Crystal & Space group & Case & observed & Functional & Remark & Result \\
\hline
orthorhombic CsNaS$_{3}$ & Cmc2$_{1}$ & - & - & r²SCAN+rVV10 & - & atomic volume 27.4 Å³ per atom \\
Ca6Pd5 & I4/mmm & (001) surface, slab: large & - & the study of adsorption in HSE06+D4 (starting from r²SCAN's structures) & - & oxygen adsorption energy E$_{ads}$ at the HSE06-D4 level -2.22 eV \\
monoclinic NiO$_{32}$Sc$_{15}$Zn$_{8}$ & C2/m & - & - & HSE06 & - & theoretical VBM–CBM gap 2.41 eV \\
(110)-oriented orthorhombic Cd$_{9}$Pd$_{4}$Y$_{11}$ surface & Cmmm & - & - & r²SCAN & - & surface energy σ 1.15 J/m2 \\
ScWO4 & P2/c & - & - & r²SCAN+U+rVV10 & - & net magnetization 0.00 μB/atom \\
tetragonal AgGaO$_{4}$Zn$_{2}$ & I-42m & - & - & r²SCAN & - & elongation of the equilibrium crystal habit 1.16; Wulff shape flatness 1; percentage of total facet area from the dominant form in the equilibrium morphology 74 %; area-weighted mean surface energy from the Wulff construction 0.956 J/m2; formation energy of a 5-nanometer particle -1.351 eV per atom; Wadell sphericity of the Wulff polyhedron 0.90 \\
ZrBe8Sn7As12P4 & P1 & (1-10) surface & - & r²SCAN & may be polar & surface energy σ 0.92 J/m2 \\
triclinic Bi$_{3}$O$_{12}$SbW$_{2}$ & P1 & - & - & HSE06 & - & theoretical direct gap E$_{g}$^dir 2.96 eV \\
Mn3Co4Al & Im-3m & pair: Al Mn & - & a learned potential, in random cells that it relaxed and DFT didn't & - & ordering energy ΔE$_{ord}$ from a machine-learned interatomic potential, in cells optimised with that potential and not with DFT 4 meV/atom \\
orthorhombic AgCaO$_{4}$P & Cmcm & - & - & r²SCAN & - & net magnetization 0.00 μB/atom \\
zinc-blende InAs & F-43m & Hf on In's site & - & a hydrogen-like model (on r²SCAN+rVV10's band mass) & a hydrogen-like estimate & depth of the defect donor level from the conduction band edge (HSE06 hybrid functional) 0.00 eV; depth of the deepest CTL from the closest band edge (HSE06 hybrid functional) 0.00 eV \\
(10-11)-oriented hexagonal B$_{2}$CeIr$_{3}$ surface & P6/mmm & - & - & r²SCAN & - & H$_{2}$O adsorption energy using the regularized-restored SCAN (r²SCAN) functional -0.97 eV; NH$_{3}$ adsorption energy using the regularized-restored SCAN (r²SCAN) functional -1.24 eV; r2SCAN adsorption energy difference (H$_{2}$O minus NH$_{3}$) 0.274 eV \\
AsSe2 & C2 & - & - & r²SCAN+D4 & - & bulk elastic modulus 17 GPa \\
monoclinic C$_{4}$H$_{10}$N$_{2}$S & P2$_{1}$/c & - & - & r²SCAN+rVV10 & - & shear modulus of elasticity 4 GPa; tensile modulus 11 GPa \\
cubic CN$_{3}$Zr$_{4}$ & Pm-3m & - & - & r²SCAN & - & net magnetization 0.00 μB/atom \\
CuMgVO4(010) slab & Cmcm & - & - & r²SCAN & - & ionization potential (IP) 5.87 eV \\
Ga36AsN35 & P3m1 & - & - & r²SCANh & - & ΔH$_{f}$ -0.63 eV per atom \\
monoclinic AgCu$_{16}$Hg$_{8}$S$_{8}$Si$_{7}$Te$_{24}$ & Cm & - & - & r²SCAN+rVV10 & - & atomic volume 25.4 Å³ per atom \\
tetragonal ordered Mg$_{0.8}$Zn$_{0.2}$O & I4/m & - & - & G₀W₀@r²SCAN, before the exciton & - & theoretical G0W0 band gap without excitonic effects 6.26 eV \\
sillenite Bi$_{12}$GeO$_{20}$ & - & - & density 9.2 g/cm³ (cubic, X-ray density) & r²SCAN & - & crystal density 9.10 g cm⁻³; ΔE vs. competing phases -19 meV/atom; E$_{coh}$ per atom 4.03 eV per atom \\
(100)-oriented AsGa surface & - & - & AsGa (zinc-blende, F-43m): surface energy 0.86 J/m² ((110) face) & r²SCAN & - & surface energy σ 0.97 J/m2 \\
rhombohedral AsO$_{7}$Sc$_{3}$ & R3m & - & - & HSE06 & - & theoretical direct gap E$_{g}$^dir 6.49 eV; theoretical SOC-corrected band gap 6.31 eV; crystal density 3.57 g cm⁻³; ΔE vs. competing phases 38 meV/atom \\
stannite-type Cu2HgSnTe4 & - & lithium in an interstitial position & - & the study of a defect (r²SCAN, against HSE06's band edges) & - & ΔE$_{f}$ of the defect at midgap under optimal growth conditions for its formation 0.49 eV; interstitial formation energy at mid-gap (elemental reference) -1.16 eV \\
orthorhombic BaLi$_{2}$Se$_{4}$Sn & Ama2 & - & BaLi2Se4Sn (I-42m): band gap 2.18 eV (powder) & HSE06+D3 & - & theoretical direct gap E$_{g}$^dir 3.09 eV; theoretical SOC-corrected band gap 2.68 eV; crystal density 4.64 g cm⁻³; ΔE vs. competing phases 21 meV/atom \\
monoclinic Dy$_{2}$N$_{3}$Zr$_{2}$ & C2/m & - & - & r²SCAN & - & ΔH$_{f}$ -1.70 eV per atom \\
(103)-oriented ThCr2Si2-type Co$_{2}$Si$_{2}$Sr surface & I4/mmm & no spin & - & r²SCAN & - & surface energy σ 1.36 J/m2 \\
Ga4NbO8 & C2/m & - & - & r²SCAN & - & atomic volume 11.5 Å³ per atom \\
cubic S$_{2}$Sn & Fd-3m & Al on the Sn site & - & r²SCAN, against HSE06's band edges & - & donor level below the CBM 1.24 eV; acceptor level position above E$_{v}$ 0.84 eV; deepest defect transition level, from the nearer of the VBM and CBM 0.84 eV; peak emission energy E$_{em}$ of the defect 0.64 eV; classical carrier capture barrier ΔE$_{b}$ 0.15 eV \\
tetragonal Ba$_{7}$KO$_{32}$W$_{8}$ & I-4 & - & - & r²SCAN & - & theoretical VBM–CBM gap 0.00 eV \\
orthorhombic AsHgLiO$_{4}$ & Cmcm & - & - & r²SCAN & - & net magnetization 0.00 μB/atom \\
orthorhombic CrCuHfSe$_{4}$ & Imma & - & - & r²SCAN & - & atomic volume 21.7 Å³ per atom \\
TiCrB4 & P6/mmm & - & - & r²SCAN & - & maximum magnetic moment on an individual atom 2.05 μB; magnetisation μ$_{0M}$ 0.47 T; absolute spin polarisation at the Fermi level 61 %; FM stabilisation energy against the most favourable competing order 25 meV per magnetic atom \\